Simulation summary

CrMo2W2C5 in #38, -4.5% biaxial strain in (001), no Poisson relaxation
functional: r2SCAN-L
density of states within about 0.2 eV of the Fermi energy: 0.188 states/eV per atom

Nb5AlC2 in P-6m2, on the lattice of Zr5AlC2
functional: MN12-SX
density of states within about 0.2 eV of the Fermi energy: 0.591 states/eV per atom

PdV5TiTa in #71
functional: MS-B86bl
density of states within about 0.2 eV of the Fermi energy: 1.481 states/eV per atom

stannite copper cadmium tin sulfide in #121, under uniaxial strain of +1% in the [100] direction
functional: MACE-MPA-0+D3(BJ) (machine-learned potential)
energy difference ΔE with respect to the unstrained lattice: 0.211 meV/atom
uniaxial tensile stress (negative in compression): 0.331 GPa

GaSnBO4 in #62
functional: MACE-MPA-0 (machine-learned potential)
remark: without LO-TO splitting
maximum zone-center phonon frequency (no LO-TO splitting): 1229 cm^-1

silver tetracyanoborate in #215, under uniaxial strain of +1.6% in the [001] direction
functional: DFT-PBEsol
average electron effective mass: 2.78 m₀

GaPt6W in #123
functional: PET-OMat-S (machine-learned potential)
G_VRH: 71.18 GPa
VRH-averaged elastic modulus E: 193.1 GPa
C11: 312.8 GPa
C12: 179.6 GPa
C13: 185.2 GPa
C33: 297.0 GPa

Nb8Au in I4/mmm
functional: PET-OMAD-S (machine-learned potential)
G_VRH: 38.29 GPa
VRH-averaged elastic modulus E: 106.5 GPa
C11: 211.9 GPa
C12: 133.8 GPa
C13: 136.2 GPa
C33: 216.4 GPa

auricupride (AuCu3)
functional: WC
remark: doubtful
average vF: 8.231 10⁵ m/s

C2H5NO2 in P31, at 4 GPa
functional: HSE06+D3
computed band-gap energy: 6.8 eV
lab value: C2H5NO2 (P31) at ambient pressure: optical gap 4.86 eV (UV-vis transmission)

BiCrTe2 in #166
functional: DFT-r2SCAN
density of states within about 0.4 eV of the Fermi energy: 0.300 states/eV per atom
highest spin magnetic moment among all atomic sites: 3.182 μB

CoRuVSi3 in #25
functional: WC
remark: doubtful: it includes the strain energy of another functional's geometry
formation energy from the elements: -0.4 eV atom⁻¹